Simulation summary

r²SCAN predicts that a (010) slab of monoclinic AuBaBiSe₃ (space group P2₁/m, no. 11) (8.5 Å film) (remark: doubtful: it includes the strain energy of another functional's geometry) has a γ_surf of 0.2 J/m2. PBEsol+DMFT gives a (010) slab of sigma-dinickel diphosphate (4.9 Å film) (remark: not the ground state) a highest long-lived on-site d-electron moment in the paramagnetic (PM) phase of 1.913 μB and a largest equal-time local magnetic moment of any d shell of 1.936 μB. HSEsol predicts that a (010) slab of orthorhombic CdO₂Zn (space group Cmc2₁, no. 36) (19.0 Å film) (remark: doubtful: this k-mesh is coarse for a metal) has a conduction band minimum below the vacuum level of 5.0 eV. EAM (force field) gives CuAl2-type NiTa₂ an atomic volume of 15 Å3/atom. In experiments on it, the volume is 15.69 Å³/atom (diffraction). PBEsol predicts that N substituting for O (3-fold site) in monoclinic BiNa₂O₄Sb (space group C2, no. 5) (1 in 16) has a net spin magnetization integrated over the cell of 1 μB and a max. atomic spin moment ms of 0.260 μB. LDA predicts that a (110) slab of orthorhombic C₂WY (space group Pnma, no. 62) (7.2 Å film) (remark: doubtful: it includes the strain energy of another functional's geometry) has a γ_surf of 2.7 J/m2. HSE06 predicts that orthorhombic Pb₄S₄SeSr (space group Imm2, no. 44) has an enthalpy of mixing ΔH_mix from the Immm end members SrPb₄Se₅ and SrPb₄S₅ of -0.334 meV/atom. r2SCAN+rVV10 gives Mg4IrNiIn2 (space group P-6m2) an enthalpy of formation of -0.2 eV/atom. r2SCAN+rVV10 gives a (100) slab of tetragonal AlCuNi₂ (space group I4/mmm, no. 139) (3.7 Å film) a density of states N(E) averaged over approximately EF ± 0.2 eV of 0.605 states/eV per atom. r2SCAN+D3(BJ)-ATM predicts that a (001) slab of monoclinic barium metatitanate (space group C2/c, no. 15) (5.9 Å film) has a theoretical energy band gap of 4.3 eV. In experiments on bulk BaTiO3 (tetragonal, P4mm), the band gap is 3.2 eV. PBEsol gives a film, in (001) orientation, of NiPd₄ (about 9 Å thick ({100} on the underlying cubic axes), with Pt for the outermost Pd) an E_vac − EF of 5.8 eV. mBEEF gives a (112̄0) slab of hexagonal Cu₂Nb (space group P6/mmm, no. 191) (10.6 Å film) an E_vac − EF of 4.7 eV.